Computed values

Crystal & Symmetry & System & measured & Functional & Remark & Calculated band gap [eV] \\
\hline
ErRuNiSi$_{2}$ & I$\bar{4}$m2, tetragonal & - & - & PBE & - & 0.00 \\
ordered PbS$_{0.5}$Te$_{0.5}$ & R$\bar{3}$m, rhombohedral & (11$\bar{2}$0) surface plane, 8.7 Å thick layer & - & HSE06 & - & 1.65 \\
ε-InSe & - & - & band gap = 1.31 eV (4 K, near-band-edge photoluminescence peak) & PBE+D3(BJ) & - & 0.32 \\
Zr$_{3}$Si$_{2}$GeN$_{8}$ & C2, monoclinic & - & - & PBE & - & 1.67 \\
FeMoAs$_{2}$ & Pmn2$_{1}$, orthorhombic & (100) surface plane, 6.7 Å thick layer & - & PBE & - & 0.00 \\
Cs2CdPbBr6 & P4/mmm & - & - & HSE06@PBE & - & 2.01 \\
Hf6Se10TeS & - & sheet & - & HSE06 & - & 1.18 \\
2H-CuInO$_{2}$ & - & - & - & PBEsol & - & 0.39 \\
TiV3O8 & Immm & (001) surface, 9.8 Å film & - & PBEsol & - & 0.00 \\
Bi2O2Se & I4/mmm & (101) surface, 11.1 Å film & - & GLLB-SC & - & 2.92 \\
InGaAlAs3 & P3m1 & (11-20) surface, 4.1 Å film & - & HSE06@PBE & - & 2.33 \\
GaAl$_{2}$As$_{3}$ & I$\bar{4}$m2, tetragonal & - & - & HSE06 & - & 2.09 \\
ordered Cd$_{0.5}$Mg$_{0.5}$S$_{0.75}$Te$_{0.25}$ & Pm, monoclinic & - & - & HSE06 & - & 2.15 \\
ordered Ge$_{0.5}$Si$_{0.5}$O$_{2}$ & Cmmm, orthorhombic & (010) surface plane, 9.2 Å thick layer & - & PBE+D3(BJ) & - & 1.94 \\
ZrN & P6$_{3}$/mmc, hexagonal & (10$\bar{1}$0) surface plane, 8.2 Å thick layer & bulk ZrN (phase not stated): band gap = 0 eV (metallic, no gap) & rVV10 & - & 0.00 \\
9R-ZnS & - & (11$\bar{2}$0) surface plane, 5.7 Å thick layer & ZnS (phase not stated): band gap = 3.8 eV (n-type) & HSE06 & - & 3.93 \\
ordered PbS$_{0.75}$Se$_{0.25}$ & R$\bar{3}$m, rhombohedral & (10$\bar{1}$0) surface plane, 3.6 Å thick layer & - & r²SCAN & - & 0.95 \\
AgInTe$_{2}$ & Fdd2, orthorhombic & - & AgInTe2 (I-42d): band gap = 1.04 eV & PBE+D3(BJ) & doubtful: the gap is so narrow that the bands may be crossed or inverted & 0.14 \\
ordered SrZr$_{0.5}$Ti$_{0.5}$O$_{3}$ & P4/m, tetragonal & - & - & GW (G₀W₀@PBE) & - & 3.95 \\
TiTaVSi$_{6}$ & P2, monoclinic & - & - & PBE & - & 0.00 \\
ordered HfTe$_{0.5}$Se$_{0.5}$S & - & 2D slab & - & PBE & - & 0.45 \\
wurtzite GaP & P63mc & (10-10) surface, 13.3 Å film & GaP (P63mc): band gap = 2.19 eV (nanostructure, film, 10 K, photoluminescence excitation) & PBEsol & - & 1.24 \\
In2AlSb2As & P3m1 & (11-20) surface, 8.9 Å film & - & r2SCAN+rVV10 & - & 1.12 \\
Ti2GaAs3 & P-6m2 & (11-20) surface, 7.2 Å film & - & PBE & - & 0.00 \\